Sc4AlN5 [C2/m, No. 12] by PBE (remark: doubtful: it includes the strain energy of another functional's geometry) -> formation energy -1.93 eV per atom
RuNiAl2 [P4/mmm, No. 123], +2% biaxial strain in the (110) plane, other dimensions held by PBE -> density of states within about 0.2 eV of the Fermi level 0.358 states/eV per atom, mean Fermi velocity 5.210 10⁵ m/s
zinc tin phosphide [I-42d, No. 122], on the lattice of ZnGeP2 by r²SCAN -> electron effective mass 0.33 electron masses
AgAl [R-3m], -1.2% biaxial strain in the (0001) plane by PBEsol -> lattice constant a 2.885 Å, lattice constant c 13.29 Å, density 7.013 g/cm³, mean distance to the nearest neighbour 2.771 Å, shortest distance from Ag to its first shell of neighbours 2.771 Å, longest distance from Ag to its first shell of neighbours 2.885 Å
SnSSe, atomically thin sheet, +2.4% biaxial strain in its plane by MACE-MPA-0 (machine-learned potential) -> energy relative to the unstrained cell 11.14 meV/atom, mean in-plane stress, positive in tension 1.693 N/m
MgZnO2 [Ima2, No. 46] by vdW-DF-C09 -> volume 12.0 Å³ per atom
rhombohedral Ba2BiTaO6 by r²SCAN -> volume 15.8 Å³ per atom
Ba2ScNbO6 [P4/mmm, No. 123], -3% biaxial strain in the (001) plane by PBEsol -> energy relative to the unstrained cell 30.94 meV/atom, mean in-plane stress, positive in tension -12.50 GPa
PtSnReS6 [P3m1, No. 156] by PBE -> density of states within about 0.2 eV of the Fermi level 0.265 states/eV per atom, spin polarisation near the Fermi level 74.88 %, largest spin moment on one atom 0.628 μB
orthorhombic dicalcium silicide [Pnma, No. 62], +5.4% shear strain between [100] and [010] by PET-OMAD-S (machine-learned potential) (remark: without LO-TO splitting) -> highest zone-center phonon 267 cm⁻¹
PbGe9 [Imm2, No. 44] by GFN1-xTB (tight binding) -> lowest optical phonon at the zone centre (negative if imaginary) 30.14 cm⁻¹
Ti4C3N [R-3m], -0.75% biaxial strain in the (0001) plane by PBE -> lattice constant a 3.029 Å, lattice constant c 29.97 Å, density 5.053 g/cm³, mean distance to the nearest neighbour 2.132 Å, shortest distance from N to its first shell of neighbours 2.162 Å, longest distance from N to its first shell of neighbours 2.162 Å
bcc beryllium by PBEsol (remark: doubtful) -> density of states within about 0.2 eV of the Fermi level 0.120 states/eV per atom
HfTiS4 [P-4m2, No. 115] by PBE -> volume 19.4 Å³ per atom
SnCdSeTe [Pm, No. 6], on the lattice of SnGeSeTe by PBEsol -> density of states within about 0.2 eV of the Fermi level 0.162 states/eV per atom, mean Fermi velocity 7.047 10⁵ m/s
SrSnBr2I2 [R3m] by HSEsol -> calculated band gap 2.67 eV
MgZrTa2O8 [Cm, No. 8], +1% biaxial strain in the (001) plane by PET-OMAD-S+D3(BJ) (machine-learned potential) -> volume 12.4 Å³ per atom
lithium zinc nitride [F-43m, No. 216], +1.6% biaxial strain in the (110) plane, other dimensions held by PBEsol -> mean distance to the nearest neighbour 2.115 Å, shortest distance from N to its first shell of neighbours 2.114 Å, longest distance from N to its first shell of neighbours 2.139 Å
Ge6S5Se [C2/m, No. 12] by CHGNet 0.3.0 (machine-learned potential) -> volume 20.9 Å³ per atom
sulvanite-type copper tantalum selenide, +0.8% uniaxial strain along [111] by PET-OMat-S (machine-learned potential) -> energy relative to the unstrained cell 0.181 meV/atom, uniaxial stress, positive in tension 0.315 GPa
mercuric oxide [P3_221, No. 154] by PBE+D3(BJ) (remark: doubtful) -> hole mass (harmonic mean over directions) 1.741 m_e
Pb3HfZrSnO9 [P3m1, No. 156] by PBEsol -> density 9.038 g/cm³, mean distance to the nearest neighbour 2.116 Å, lattice constant a 5.817 Å, lattice constant c 7.234 Å, mean distance from the Sn site to its 6 nearest neighbours 2.068 Å
Ge3Si3N8 [C2, No. 5], +1% biaxial strain in the (010) plane by PET-OMat-S (machine-learned potential) -> energy relative to the unstrained cell 2.219 meV/atom, mean in-plane stress, positive in tension 3.265 GPa
SnReS4 [P2/m] by rev-vdW-DF2 -> volume 20.1 Å³ per atom
Ba2LaRuO6 [R-3, No. 148], at 1.5 GPa by PBE -> volume 15.7 Å³ per atom; vs measured: Ba2LaRuO6 (P-1) at ambient pressure: volume 15.59 Å³/atom (diffraction)
Al2PAs [R3m, No. 160] by PET-OMat-S+D3(BJ) (machine-learned potential) -> elastic constant C44 37.36 GPa, Poisson's ratio (Hill average) 0.274, Vickers hardness (empirical estimate) 6.471 GPa, longitudinal speed of sound in a polycrystal 6.673 km/s, transverse speed of sound in a polycrystal 3.723 km/s, elastic Debye temperature 444.1 K
fluorite-type CoSi2 [Fm-3m] by PBE -> density of states within about 0.2 eV of the Fermi level 0.333 states/eV per atom, mean Fermi velocity 7.605 10⁵ m/s
Sn2Si6C5Ge3 [P3m1, No. 156] by rev-vdW-DF2 -> lattice constant a 3.289 Å, lattice constant c 26.34 Å, density 4.602 g/cm³, mean distance to the nearest neighbour 2.065 Å
AgSbF4 [Cmmm] by PET-MAD-S 1.6 (machine-learned potential) -> volume 17.5 Å³ per atom
SiGe [R-3m], -1% biaxial strain in the (11-20) plane by Tersoff (force field) -> volume 21.0 Å³ per atom
ZrTiO4 [Cmmm] by PBE (remark: without LO-TO splitting) -> highest zone-center phonon 761 cm⁻¹; vs measured: ZrTiO4 (alloy, Pbcn): highest zone-centre phonon 799 cm⁻¹ (Raman spectroscopy)
CoAg [R-3m, No. 166], +2.25% uniaxial strain along [0001] by r²SCAN -> magnetic moment 0.93 μB per atom